formula	symmetry	case	method	volume [Å³/atom]	measured
cotunnite-type PbF2	-	-	r²SCAN	16.0	volume = 16.01 Å³/atom (diffraction)
Cu	Fm-3m	-	r²SCAN	11.4	volume = 11.49 Å³/atom (180 K, diffraction)
W	Im-3m	-1.5% biaxial strain in the (001) plane	rVV10	16.1	unstrained W (Im-3m): volume = 15.85 Å³/atom (298 K, diffraction)
tetragonal Co2HfSi2	I4/mmm, tetragonal	(001) biaxial strain, ε = -2.4%	PBEsol	12.6	-
orthorhombic HfTiCSi	Pmn21, orthorhombic	(001) biaxial strain, ε = -1.2%	PBEsol	13.2	-
tetragonal Pb2HfTiO6	P4/mmm, tetragonal	P = 6 GPa	SevenNet-0 (machine-learned potential)	13.1	-
orthorhombic In2Al2P3Sb	Amm2, orthorhombic	Ima2-ordered	rev-vdW-DF2	25.7	-
tetragonal Ca2SnGeF8	P4mm, tetragonal	-	rVV10	14.4	-
monoclinic WSeS	Cm, monoclinic	(001) biaxial strain, ε = +1%	PBE+D3(BJ)	19.0	-
rhombohedral Sb2Te3	R-3m, rhombohedral	-	PET-OMat-S+D3(BJ) (machine-learned potential)	31.9	volume = 31.97 Å³/atom (302 K, diffraction)
spinel MgIn2O4	Fd-3m	-	PBE	13.2	-
hexagonal TiO2	P6222, hexagonal	-	r²SCAN	19.7	TiO2 (P42/mnm): volume = 10.41 Å³/atom (diffraction)